At the DFT-PBE level, trigonal Sn3In3Au2Ni2 (P3m1) ((10-10) plane strained biaxially by +1.6%, remaining dimensions unchanged) shows a density of states within about 0.2 eV of the Fermi level of 0.351 states/eV per atom.
According to DFT-PBE, trigonal ordered Ga0.5Al0.5As (P3m1) has a volume of 23.8 Å³/atom.
According to DFT (LDA), rocksalt InAs (Fm-3m) has a density of states within about 0.2 eV of the Fermi level of 0.568 states/eV per atom and a mean Fermi velocity of 8.519 10⁵ m/s.
At the DFT-r2SCAN level, FeB-type MnB (Pnma) (alternating spin-up and spin-down (010) planes) (remark: doubtful: it includes the strain energy of another functional's geometry) shows an energy relative to the ferromagnetic start of 255.0 meV per Mn atom.
According to DFT-PBE, rhombohedral ordered Sn0.2Si0.8C (R3m) ([0001] axis strained uniaxially by -1.6%) has a mean transverse strain of 0.186 %.
According to PET-OMAD-S (machine-learned potential), monoclinic ordered AsSbSe0.5Te2.5 (Cm) has a lowest optical phonon at the zone centre (negative if imaginary) of 32.10 cm⁻¹.
At the PET-OMat-S+D3(BJ) (machine-learned potential) level, CdHgSeTe (Pmm2) shows a lowest optical phonon at the zone centre (negative if imaginary) of 15.70 cm⁻¹.
At the PET-MAD-S 1.6 (machine-learned potential) level, trigonal NbTaCN (P3m1) ((10-10) biaxial strain, ε = -1.2%) shows an energy relative to the unstrained cell of 3.279 meV/atom and a mean in-plane stress, positive in tension of -3.245 GPa.
At the DFT-PBEsol level, cubic YH3 (Pm-3m) shows a calculated smallest direct gap of 2.580 eV. Experiment gives YH3 (hexagonal, P-3c1) an optical gap of 2.63 eV.
According to LDA (VWN), fluorite-type CoSi2 (Fm-3m) ((001) plane strained biaxially by +1.5%, remaining dimensions unchanged) has a density of states within about 0.2 eV of the Fermi level of 0.366 states/eV per atom and a mean Fermi velocity of 7.154 10⁵ m/s.
According to DFT-PBEsol, trigonal Au3RbSe2 (P-3m1) ((0001) biaxial strain, ε = +2.4%) has a volume of 28.3 Å³/atom. Measurements on unstrained Au3RbSe2 (P-3m1) find a volume of 28.17 Å³/atom (diffraction).
At the DFT (LDA) level, SnSeTe (P3m1) shows a volume of 26.1 Å³/atom.
According to DFT-r2SCAN, orthorhombic ordered Hf0.5Ti0.5O2 (Pmmm) ([010] axis strained uniaxially by -0.75%) has a lattice constant a of 3.106 Å, a lattice constant b of 6.600 Å, a lattice constant c of 6.681 Å, a density of 7.040 g/cm³, a mean distance to the nearest neighbour of 1.997 Å and a shortest distance from O to its first shell of neighbours of 1.950 Å. Experimentally, unstrained Hf0.5Ti0.5O2 (Pbcn) has a density of 7.21 g/cm³.
At the revPBE level, monoclinic ordered Hf0.5Zr0.5Mo2N3 (C2/m) shows a density of states within about 0.4 eV of the Fermi level of 0.497 states/eV per atom.
At the DFT-PBE level, Li2Pd3SO8 (R-3m) shows a lattice constant a of 5.979 Å, a lattice constant c of 15.45 Å, a density of 5.137 g/cm³ and a mean distance to the nearest neighbour of 1.837 Å.
At the PET-OMAD-S+D3(BJ) (machine-learned potential) level, InHF2 (P4/mmm) (-1.6% biaxial strain in the (001) plane) shows an energy relative to the unstrained cell of 7.062 meV/atom and a mean in-plane stress, positive in tension of -4.548 GPa.
At the PBE0@PBE level, GaAl2N3 (P3m1) (-2% biaxial strain in the (0001) plane) shows a calculated smallest direct gap of 4.814 eV. As measured, GaAl2N3 (alloy, P63mc) has a band gap of 4.87 eV (film, optical transmittance and reflectance).
At the DFT-PBEsol level, cubic GaAg2Tb (Fm-3m) shows a lattice constant a of 6.740 Å, a density of 9.641 g/cm³, a mean distance to the nearest neighbour of 2.918 Å, a shortest distance from Ga to its first shell of neighbours of 2.918 Å and a longest distance from Ga to its first shell of neighbours of 2.918 Å.
According to GFN1-xTB (tight binding), tetragonal ordered Ge0.1Si0.9 (I-4m2) has a bulk modulus of 83 GPa.
According to DFT-r2SCAN, orthorhombic ordered Ta0.25Nb0.75As0.5P0.5 (Pmm2) ((001) biaxial strain, ε = -1.2%) has a lattice constant a of 3.348 Å, a lattice constant b of 3.355 Å, a lattice constant c of 11.74 Å, a density of 8.451 g/cm³, a mean distance to the nearest neighbour of 2.556 Å and a shortest distance from P to its first shell of neighbours of 2.528 Å.
According to DFT-PBEsol, pyrite-type Bi2Pt has a density of states within about 0.4 eV of the Fermi level of 0.363 states/eV per atom.
At the DFT-PBEsol level, orthorhombic PdLu4Ge8 (Pmm2) (under 10 GPa pressure) shows a density of states within about 0.4 eV of the Fermi level of 0.321 states/eV per atom.
According to DFT-r2SCAN, rhombohedral BiCuSe2 (R-3m) has an energy of formation of -0.21 eV/atom. In experiments on BiCuSe2 (phase not stated), the formation enthalpy is -105.9 kJ/mol, or -0.2744 eV/atom (298 K, EMF).
At the DFT (LDA) level, tetragonal Ni5PdFeMn (P4/mmm) ((001) plane strained biaxially by -2.25%, remaining dimensions unchanged) shows a net moment of 1.11 μB/atom.
According to r²SCAN+D3(BJ), HgBr (I4/mmm) (-0.8% uniaxial strain along [100]) has a lattice constant c of 11.29 Å, a density of 7.655 g/cm³, a mean distance to the nearest neighbour of 2.589 Å, a shortest distance from Hg to its first shell of neighbours of 2.589 Å, a longest distance from Hg to its first shell of neighbours of 2.592 Å and a mean transverse strain of 0.383 %. When unstrained HgBr (I4/mmm) is measured, a = 4.667, c = 11.138 Å and the density is 7.51 g/cm³.
According to LAK, B82 InNi2 (remark: doubtful: the average over energy may be far from the value at the Fermi level itself, and can even change the other way) has a density of states within about 0.2 eV of the Fermi level of 0.685 states/eV per atom.
At the DFT-PBE level, tetragonal ordered Hf0.5Zr0.5GeO4 (I-4) ((100) biaxial strain, ε = -1%) shows a lattice constant c of 10.54 Å, a density of 7.106 g/cm³, a mean distance to the nearest neighbour of 1.858 Å, a shortest distance from Ge to its first shell of neighbours of 1.799 Å, a longest distance from Ge to its first shell of neighbours of 1.804 Å and a strain normal to the (100) plane of 0.751 %.
At the DFT-PBEsol level, rhombohedral ordered Ba0.75Sr0.25Si2 (R32) ((11-20) plane strained biaxially by +1.6%, remaining dimensions unchanged) shows an energy relative to the unstrained cell of 5.269 meV/atom and a mean in-plane stress, positive in tension of 2.156 GPa.
At the DFT-PBEsol level, δ1-MoN ([1-100] axis strained uniaxially by +2%) shows a lattice constant a of 2.886 Å, a lattice constant c of 2.813 Å, a density of 9.106 g/cm³, a mean distance to the nearest neighbour of 2.167 Å, a shortest distance from Mo to its first shell of neighbours of 2.167 Å and a longest distance from Mo to its first shell of neighbours of 2.185 Å. Experimentally, unstrained MoN (Bh (WC type), P-6m2) has a = 2.86, c = 2.8 Å. Experimentally, unstrained MoN (phase not stated) has a density of 9180 kg/m³.
At the DFT-r2SCAN level, cubic HfCoF6 (Fm-3m) shows a net moment of 0.38 μB/atom.
According to MACE-MPA-0 (machine-learned potential), B20 CoGe (P213) has a volume of 12.4 Å³/atom.
At the DFT-r2SCAN level, monoclinic RhRu3Mo2W2 (Pm) (uniaxial [100] strain of -3.6%, laterally clamped) shows a density of states within about 0.2 eV of the Fermi level of 0.747 states/eV per atom, an energy relative to the unstrained cell of 30.96 meV/atom and a uniaxial stress, positive in tension of -18.91 GPa.